Simulation summary

r2SCAN run on LaAu10Bi [Pmmm] finished: volume-specific absorption cross-section σ_abs/V of a small sphere in H₂O (400–700 nm) = 19 μm²/μm³, volume-specific absorption cross-section σ_abs/V of a small sphere in H₂O (700–1350 nm) = 4.6 μm²/μm³
r2SCAN run on MgSnP2O7 [P2_1/c] finished: band gap pressure coefficient = 30.0 meV/GPa, calculated derivative of the band gap with respect to ln V = -1.48 eV, modulus of hydrostatic compression = 49.3 GPa
r2SCAN run on CaIrSn2 [Cmcm] finished: n(Ir 5d) per atom summed over filled states = 8.3, barycentre of the filled part of the Ir 5d band referenced to the Fermi energy = -2.69 eV, n(Sn 5s) per atom summed over filled states = 1.5, barycentre of the filled part of the Sn 5s band referenced to the Fermi energy = -7.79 eV, n(Sn 5p) per atom summed over filled states = 2.9, barycentre of the filled part of the Sn 5p band referenced to the Fermi energy = -3.30 eV
r2SCAN run on Ag2ZnIn2S5 [Cm] finished: splitting of the top two valence bands = 0.35 eV
r²SCAN+rVV10 run on CsRaP [Pnma] finished: nearest-neighbour bond length d(Ra–P) = 3.27 angstrom, nearest-neighbour bond length d(Cs–P) = 3.62 angstrom
r²SCAN+rVV10 run on BaIn2Te4 [P4/nbm] finished: electron effective mass m* = 0.27 mₑ
r2SCAN run on MgCd3(SeO3)4 [P-1] finished: m_h at 24° to [100] = 3.0 mₑ, hole effective mass along a direction 22° from [01−1] = 7.3 mₑ, hole effective mass along a direction 23° from [011] = 12 mₑ
r2SCAN run on NdMnB4 [Pbam] finished: formation enthalpy = -0.52 eV/atom
r2SCAN run on Ca2Pt4ZnSi3 [P-4m2] finished: plasma frequency ω_p = 4.66 eV, Fermi-surface rms average of v_F = 5.65 ×10⁵ m/s, electrical resistivity times electron MFP = 13.3 ×10⁻¹⁶ Ω m², minimum unscreened plasma frequency = 3.50 eV, ħω_p (max) = 5.14 eV, figure of merit ρλ along the optimal transport axis = 10.7 ×10⁻¹⁶ Ω m²
r2SCAN run on In2Ti2O7 [C2/m] finished: ΔE_hull = 33 meV atom⁻¹, cohesive energy = 5.72 eV/atom, mass per unit volume = 4.82 g/cc
r2SCAN run on NbV2Ru3 [Pmma] finished: total magnetic moment per atom = 0.00 μB/atom
r²SCAN+U run on Mg2Co3O8 [P-1] finished: B_0 = 169 GPa
r2SCAN run on TaNi6Al [P4/mmm] finished: shear modulus G = 114 GPa, E = 292 GPa, ν = 0.28, mass per unit volume = 10.1 g/cc, modulus of hydrostatic compression = 222 GPa, universal elastic anisotropy index = 0.58
r2SCAN run on Gd4Zn5Ge6 [Cmc2_1] finished: volume = 20.2 A^3/atom [measured: volume = 20.38 Å³/atom (diffraction)]
r2SCAN run on LaPd6Al [P4/mmm] finished: n(La 5d) per atom summed over filled states = 2.2, barycentre of the filled part of the La 5d band referenced to the Fermi energy = -2.76 eV, n(La 4f) per atom summed over filled states = 0.3, barycentre of the filled part of the La 4f band referenced to the Fermi energy = -2.33 eV, n(Pd 4d) per atom summed over filled states = 9.3, barycentre of the filled part of the Pd 4d band referenced to the Fermi energy = -2.64 eV
r2SCAN run on MgPt6Al [P4/mmm] finished: real relative permittivity (n² − k²) at 633 nm = 2.9, imaginary dielectric function ε_2(633 nm) = 28